{"compound": "tungsten molybdenum sulfide WMo3S8", "system": "2D form", "method": "GFN1-xTB (tight binding)", "hole mass (harmonic mean over directions) [m_e]": 1.168}
{"compound": "GaAlNP", "space_group": "R3m", "system": "under 8 GPa", "method": "PBE", "change in volume [%]": -6.691}
{"compound": "MgGeN2", "space_group": "P21/c", "system": "+1% biaxial strain in the (010) plane", "method": "PBE", "theoretical band gap [eV]": 2.06, "measured": "MgGeN2 (Pna21): band gap = 4.28 eV (film, optical transmittance)"}
{"compound": "scandium telluride Sc2Te3", "system": "2D form, -2% uniaxial strain along the shortest lattice vector", "method": "HSE06", "ionization potential [eV]": 5.60}
{"compound": "RuO2", "space_group": "Pa-3", "method": "GFN1-xTB (tight binding)", "volume [Å³ per atom]": 9.7, "measured": "RuO2 (P42/mnm): volume = 10.46 Å³/atom (diffraction)"}
{"compound": "intermetallic Co3Ni4Fe", "space_group": "P2/m", "method": "WC", "density of states within about 0.2 eV of the Fermi level [states/eV per atom]": 1.132, "spin polarisation near the Fermi level [%]": -70.56, "largest spin moment on one atom [μB]": 2.662}
{"compound": "C", "space_group": "Fd-3m", "system": "+1% biaxial strain in the (111) plane", "method": "PBE", "volume [Å³ per atom]": 5.8, "measured": "unstrained C (Fd-3m): volume = 5.67 Å³/atom (293 K, diffraction)"}
{"compound": "YNbCoAu", "space_group": "Amm2", "system": "-0.75% uniaxial strain along [001]", "method": "PBEsol", "density of states within about 0.2 eV of the Fermi level [states/eV per atom]": 0.533, "mean Fermi velocity [10⁵ m/s]": 3.399, "energy relative to the unstrained cell [meV/atom]": 0.196, "uniaxial stress, positive in tension [GPa]": -0.354}
{"compound": "indium gallium phosphide InGaP2", "space_group": "Cm", "method": "PBE", "theoretical smallest direct gap [eV]": 0.772, "measured": "Ga0.5In0.5P (alloy, F-43m): band gap = 1.9 eV (298 K, direct, random alloy (disordered Ga/In))"}
{"compound": "NaGaTe2", "space_group": "I4/mcm", "method": "PBEsol", "energy of formation [eV per atom]": -0.57}
{"compound": "CoCl2", "space_group": "C2/m", "method": "SevenNet-0 (machine-learned potential)", "remark": "not the ground state; doubtful: it includes the strain energy of another functional's geometry", "energy of formation [eV per atom]": -0.60, "measured": "CoCl2 (R-3m): formation enthalpy = -313 kJ/mol (298 K, assessed thermochemical data)"}
{"compound": "barium calcium titanium oxide BaCaTiO4", "space_group": "I4mm", "method": "r2SCAN", "theoretical smallest direct gap [eV]": 2.466}
{"compound": "intermetallic Ta6GaPb", "space_group": "Pm-3", "system": "using the V6GaPb cell parameters", "method": "WC", "density of states within about 0.2 eV of the Fermi level [states/eV per atom]": 1.185}
{"compound": "rock-salt CrN", "method": "PBEsol", "remark": "not the ground state; doubtful", "mean distance to the nearest neighbour [Å]": 2.027, "mean distance from the Cr site to its 6 nearest neighbours [Å]": 2.027}
{"compound": "Al3In", "space_group": "I4/mmm", "method": "PBEsol", "lattice constant a [Å]": 4.231, "lattice constant c [Å]": 8.328, "density [g/cm³]": 4.361, "mean distance to the nearest neighbour [Å]": 2.968}
{"compound": "scandium silver copper chloride Sc2AgCuCl8", "space_group": "P-4", "method": "SevenNet-l3i5 (machine-learned potential)", "lowest optical phonon at the zone centre (negative if imaginary) [cm⁻¹]": 26.16}